DFT results

We ran DFT (r2SCAN) on monoclinic Cu2MnSiSSe3 [Cm] and found that its mean atomic volume is 20.8 A^3/atom. We ran MACE-MPA-0 (machine-learned potential) on monoclinic ordered Mg0.5Hg0.25Zn0.25Se0.75S0.25 [Cm] and found that its mean atomic volume is 26.1 A^3/atom. When cubic Co7Al [Fm-3m] is calculated with DFT (r2SCAN), the mean atomic volume is 11.1 A^3/atom. We ran DFT (r2SCAN) on orthorhombic TaNiPd [Pmmn] and found that its mean atomic volume is 14.4 A^3/atom. We ran DFT (r2SCAN) on trigonal Pu2O2S (plutonium(III) oxysulfide) [P-3m1] (+1.6% uniaxial strain along [0001]) and found that its mean atomic volume is 17.9 A^3/atom. In the lab, unstrained Pu2O2S (P-3m1) shows a volume of 18.13 Å³/atom (diffraction). We ran DFT (r2SCAN) on trigonal GeSi10C5 [P3m1] (at 8 GPa) and found that its mean atomic volume is 12.1 A^3/atom. When C16H6N4O4 [P21] (at 1.5 GPa) is calculated with rVV10, the mean atomic volume is 9.8 A^3/atom. Experimentally, C16H6N4O4 (P21) at ambient pressure has a volume of 10.83 Å³/atom (100 K, diffraction). When monoclinic Na3CrH6 [C2/m] (-1.5% biaxial strain in the (001) plane) is calculated with DFT (PBEsol), the mean atomic volume is 10.8 A^3/atom. We ran DFT (PBEsol) on MgTaPtAu [P4mm] and found that its mean atomic volume is 16.3 A^3/atom. When monoclinic Mn3Fe9NiPt2 [Cm] is calculated with MACE-MPA-0 (machine-learned potential), the mean atomic volume is 12.3 A^3/atom. When orthorhombic HfRh5 [Cmmm] (at 6 GPa) is calculated with DFT (r2SCAN), the mean atomic volume is 14.3 A^3/atom. When rhombohedral Rb2InBiI6 [R3] is calculated with DFT (PBEsol), the mean atomic volume is 46.5 A^3/atom. When Mn3Pd4In [I4/mmm] (at 4 GPa) is calculated with DFT (PBEsol) (remark: not the ground state), the mean atomic volume is 14.6 A^3/atom. We ran MACE-MPA-0 (machine-learned potential) on Sn4C3O [R-3m] and found that its mean atomic volume is 14.0 A^3/atom. We ran BLYP on cubic Au2Pb [Fm-3m] and found that its mean atomic volume is 28.6 A^3/atom. Experimentally, Au2Pb (Fd-3m) has a volume of 20.75 Å³/atom (diffraction). When trigonal HfTiVTe6 [P3m1] (+0.8% biaxial strain in the (0001) plane) is calculated with r2SCAN+D3(BJ), the mean atomic volume is 27.9 A^3/atom. We ran MACE-MPA-0 (machine-learned potential) on hexagonal CoS (cobalt monosulfide) [P63/mmc] and found that its mean atomic volume is 14.6 A^3/atom. We ran hybrid DFT (HSE06) on GaS [I4/mmm] and found that its mean atomic volume is 17.9 A^3/atom. As measured, GaS (P63/mmc) has a volume of 21.57 Å³/atom (diffraction). When fluorite calcium fluoride (+1.5% biaxial strain in the (110) plane) is calculated with DFT (PBEsol), the mean atomic volume is 13.5 A^3/atom. When unstrained CaF2 (Fm-3m) is measured, the volume is 13.59 Å³/atom (diffraction). We ran DFT (PBEsol) on Nb4Pd3PtSi8 [I-42m] and found that its mean atomic volume is 14.9 A^3/atom. When In2Si2O7 [Fd-3m] is calculated with hybrid DFT (HSE06), the mean atomic volume is 9.5 A^3/atom. In experiments on In2Si2O7 (C2/m), the volume is 11.89 Å³/atom (300 K, diffraction). When rhombohedral CsSrCaO6I [R3] is calculated with hybrid DFT (HSE06), the mean atomic volume is 17.1 A^3/atom. When trigonal CsPdO6I [P312] is calculated with DFT (PBEsol), the mean atomic volume is 17.4 A^3/atom. We ran vdW-DF3-opt1 on rhombohedral LiIrGe2O6 [R3] and found that its mean atomic volume is 9.7 A^3/atom. We ran EAM (force field) on TiW [P4/mmm] and found that its mean atomic volume is 16.6 A^3/atom. When rhombohedral Ta2Au2C [R-3m] is calculated with vdW-DF3-opt2, the mean atomic volume is 15.3 A^3/atom. We ran DFT (LDA) on hexagonal PdTe (palladium monotelluride) [P63mc] and found that its mean atomic volume is 24.6 A^3/atom. As measured, PdTe (P63/mmc) has a volume of 21.17 Å³/atom (diffraction). When monoclinic SrTiP2O8 [C2/c] is calculated with SevenNet-0+D3(BJ) (machine-learned potential), the mean atomic volume is 13.0 A^3/atom. Experimentally, it has a volume of 12.90 Å³/atom (293 K, diffraction). When rhombohedral CIN [R3m] (at 1 GPa) is calculated with r2SCAN+D3(BJ)-ATM+SOC, the mean atomic volume is 23.5 A^3/atom. When HfPd4In3 [R-3m] is calculated with DFT (PBEsol), the mean atomic volume is 17.2 A^3/atom. We ran SevenNet-l3i5 (machine-learned potential) on cubic FeTi2S4 [Fd-3m] (remark: not the ground state) and found that its mean atomic volume is 17.9 A^3/atom. We ran PET-OMat-S (machine-learned potential) on monoclinic CoCrRhSe4 [Cm] and found that its mean atomic volume is 17.7 A^3/atom.